Computed values

Task: estimate the PET-OMat-S (machine-learned potential) result for AlSnCu (Ima2).
Answer: volume 18 Å³ per atom

Q: What does GGA-PBEsol give for Ru₂IrCuAl₂ (F222)?
A: The lattice constant a is 4.865 Å, the lattice constant b is 7.362 Å, the lattice constant c is 9.411 Å, the density is 10.09 g/cm³ and the mean distance to the nearest neighbour is 2.420 Å.

Task: estimate the r²SCAN result for MgSiO₃ post-perovskite (Cmcm) (under uniaxial strain of +2% in the [010] direction) (remark: without LO-TO splitting).
Answer: top optical phonon 830 cm⁻¹
As measured, unstrained MgSiO3 (R-3) has a highest zone-centre phonon of 802 cm⁻¹ (powder, 293 K, Raman spectroscopy).

Q: What does r2SCAN+SOC give for LaOsH6 (R-3m)?
A: The density of states within about 0.2 eV of the Fermi level is 0.139 states/eV per atom, the largest spin moment on one atom is 0.808 μB and the largest orbital moment on one atom, in size is 0.006 μB.

Task: estimate the HSE result for NbAl (Fd3̄m).
Answer: volume 17 Å³ per atom

Q: What does DFT-LDA give for elpasolite Cs₂AgBiBr₆ (P = 4 GPa)?
A: The hole mass (harmonic mean over directions) is 0.292 m_e.

Q: What does GGA-PBEsol give for Na3TaSe2Po2 (Fmm2)?
A: The transverse speed of sound in a polycrystal is 1.099 km/s and the elastic Debye temperature is 118.8 K.

Task: estimate the r²SCAN result for HfVPt₂ (Imma).
Answer: density 15.64 g/cm³, mean distance to the nearest neighbour 2.643 Å, lattice constant a 4.734 Å, lattice constant b 4.750 Å, lattice constant c 11.70 Å and mean distance from Hf to its 10 nearest neighbours 2.842 Å